Computed values

r2SCAN+rVV10 run on Sc5Sb2Te (No. 62) finished: elongation of the equilibrium crystal habit = 1.08, degree of flatness of the equilibrium particle shape = 1.06, largest {hkl} Wulff area fraction = 34 %, surface energy weighted by Wulff facet area fractions = 1.144 J/m², energy of formation of a 5 nm nanocrystal = -0.810 eV per atom, Wulff shape sphericity Ψ = 0.95
r2SCANh run on LaCu18Sc17O36 (No. 164) finished: calculated electronic band gap = 3.4 eV
HSE06 run on LaHfSbO6 (No. 149) finished: net magnetization = 0.0 μB per atom
r2SCAN+rVV10 run on 1T-titanium ditelluride finished: volume = 27 Å³ per atom [measured: volume 26.76 Å³/atom (diffraction)]